B3LYP gives K2SiO3 (potassium metasilicate) in P21/c (remark: it relaxed far from the starting structure) an average volume per atom of 17.7 Å^3/atom. When it is measured, the volume is 16.80 Å³/atom (diffraction).
MS2 gives 2H-molybdenum diselenide in P63/mmc a bulk modulus B0 of 30 GPa. When it is measured, the bulk modulus is 45.7 GPa.
HSE06+D3 predicts that Hg3Tl2Se4 in C2/c has a unit-cell parameter a of 11.805 Å, a b of 6.933 Å, a lattice parameter c of 13.033 Å and a crystallographic angle β of 116.18 degrees.
SCAN predicts that antifluorite magnesium germanide has a unit-cell parameter a of 6.342 Å. In experiments on Mg2Ge (Fm-3m), a = 6.378 Å (300 K).
PBEsol, Reuss's bound at 300 K, on the crystal relaxed again in that gives orthorhombic calcium zirconate in Pnma a bulk modulus B0 of 154 GPa. Measurements on CaZrO3 (Pnma) find a bulk modulus of 154 GPa (GdFeO3-type perovskite, isothermal, from high-pressure compression).
G0W0 and the Bethe-Salpeter equation, for the lowest exciton, which may be dark or indirect predicts that In2Na2GeS6 in Cc (on the r2SCAN+rVV10 structure) has a calculated optical bandgap of 3.73 eV. Experimentally, it has a band gap of 3.17 eV (powder, 298 K, UV-vis diffuse reflectance).
hybrid DFT (HSE06) gives YB4 in P4/mbm a formation energy from the elements of -0.64 eV/atom. In the lab, YB4 (P4/mbm) shows a formation enthalpy of -261.7 kJ/mol (UB4 type, 298 K, reaction calorimetry with Pt).
revPBE+D3 gives spinel cobalt chromite (remark: D3 may have made this false) a unit-cell parameter a of 8.304 Å. Measurements on CoCr2O4 (Fd-3m) find a = 8.332 Å (powder).
r2SCAN+rVV10 predicts that Zr2Ba3S7 in P42/mnm has a formation energy from the elements of -2.21 eV/atom.
PBE+D3 gives CoCO3 in R-3c (remark: D3 may have made this false) a G (polycrystalline average) of 54.4 GPa, an isotropic Young's modulus of 143 GPa, an effective isotropic Poisson ratio of 0.309, an elastic tensor component C11 of 239 GPa, an elastic tensor component C12 of 112 GPa and an elastic tensor component C13 of 77.2 GPa.
BLYP predicts that inverse spinel nickel ferrite in Imma has a formation energy from the elements of -1.27 eV/atom. Experiment gives NiFe2O4 (cubic, Fd-3m) a formation enthalpy of -1.595 eV/atom.
G0W0@r2SCAN predicts that Sr2Si5N8 in Pmn21 (on the r2SCAN structure) has a calculated band gap of 5.07 eV. When it is measured, the optical gap is 4.4 eV (approximate, reflection spectrum).
hybrid DFT (HSE06) predicts that Li2SO4·H2O in P21 has an electronic part of the relative permittivity (εel) of 2.12.
RPBE predicts that tetragonal sodium thiophosphate in P-421c (remark: without LO-TO splitting) has a highest phonon wavenumber at q = 0 (without LO–TO splitting) of 533 cm⁻¹. When it is measured, the highest zone-centre phonon is 570 cm⁻¹ (powder, 100 K, Raman).
r2SCAN+rVV10 predicts that RhLa in Cmcm has a unit-cell parameter a of 3.953 Å, a b of 11.390 Å and a lattice parameter c of 4.121 Å.
r2SCAN0 predicts that alpha-niobium dioxide has an elastic tensor component C33 of 437 GPa, an elastic tensor component C44 of 100 GPa and an elastic tensor component C66 of 62.2 GPa. As measured, NbO2 (I41/a) has a C33 of 388 GPa (single crystal, 293 K), a C44 of 94 GPa (295 K, ultrasonic velocities) and a C66 of 57 GPa (low-temperature phase (distorted rutile), at low temperature).
DFT (r2SCAN) predicts that inverse spinel ferroferric oxide has a net magnetic moment μ of 0.57 μ_B/atom. Experiment gives it a saturation moment per atom of 0.586 μB (magnetite, 0 K).
hybrid DFT (HSE06) gives Mn2SiO4 in Pnma a unit-cell parameter a of 10.609 Å, a b of 6.261 Å and a lattice parameter c of 4.893 Å. In experiments on it, a = 10.599, b = 6.253, c = 4.901 Å (neutron powder diffraction, on the paper's own axes).
DFT (r2SCAN) gives scheelite LLF an average volume per atom of 11.4 Å^3/atom.
HISS predicts that BiRbGeS4 in P21/c (on the r2SCAN+rVV10 structure) has a calculated band gap of 2.86 eV. As measured, BiRbGeS4 (monoclinic) has a band gap of 2.23 eV.
vdW-DF-cx predicts that In2Zn3S6 in P3m1 has an average volume per atom of 21.3 Å^3/atom. Experiment gives In2Zn3S6 (P3m1) a volume of 22.29 Å³/atom (diffraction).
r2SCAN+D4 gives bcc potassium a longitudinal sound speed of 2.47 km s⁻¹, a transverse speed of sound of 1.23 km s⁻¹ and a ΘD of 91.8 K. Experimentally, K (Im-3m) has a longitudinal speed of sound of 2600 m/s (bcc, 293 K), a transverse speed of sound of 1.22 km/s (293 K) and a Debye temperature of 99 K (average value).
LAK gives Fe4O5 in Cmcm a formation energy from the elements of -1.63 eV/atom.
MS2 gives β-palladium hydride a bulk modulus B0 of 199 GPa. Experimentally, it has a bulk modulus of 130 GPa (298 K, DAC XRD compression).
revPBE+D3 gives hübnerite (manganese tungstate) (remark: D3 may have made this false) a unit-cell parameter a of 4.753 Å, a b of 5.759 Å, a lattice parameter c of 4.996 Å and a crystallographic angle β of 91.07 degrees. As measured, it has a = 4.83, b = 5.76, c = 4.994 Å (X-ray diffraction, on the paper's own axes).
HSEsol gives B2 rhodium aluminide in Pm-3m a unit-cell parameter a of 2.951 Å. Experiment gives RhAl (Pm-3m) a = 2.981 Å (B2).
r2SCAN+U gives V4O7 in P-1 a unit-cell parameter a of 5.553 Å, a b of 6.854 Å, a lattice parameter c of 6.966 Å, an α of 63.31 degrees, a crystallographic angle β of 71.54 degrees and a unit cell angle ∠(a, b) of 76.48 degrees. Measurements on V4O7 (P-1) find a = 5.504 Å (four-circle X-ray diffraction, on the paper's own axes).
SCAN gives B2 IrLu in Pm-3m an average volume per atom of 18.2 Å^3/atom. In experiments on it, the volume is 18.50 Å³/atom (diffraction).
vdW-DF3-opt2 gives K3Ta2AsS11 in Cc an average volume per atom of 24.0 Å^3/atom. When K3Ta2AsS11 (Cc) is measured, the volume is 24.22 Å³/atom (100 K, diffraction).
optB86b-vdW gives AuI (gold(I) iodide) in P42/ncm a formation energy from the elements of 0.01 eV/atom. Experiment gives AuI (P42/ncm) a formation enthalpy of 0.84 kJ/mol, or 0.00435 eV/atom (298 K).
HSEsol predicts that ZrCl4 (zirconium tetrachloride) in P2/c has an average volume per atom of 30.8 Å^3/atom. In experiments on it, the volume is 27.82 Å³/atom (diffraction).
HSE06+D3 gives sulvanite Cu3VS4 in P-43m (remark: without LO-TO splitting) a highest phonon wavenumber at q = 0 (without LO–TO splitting) of 467 cm⁻¹.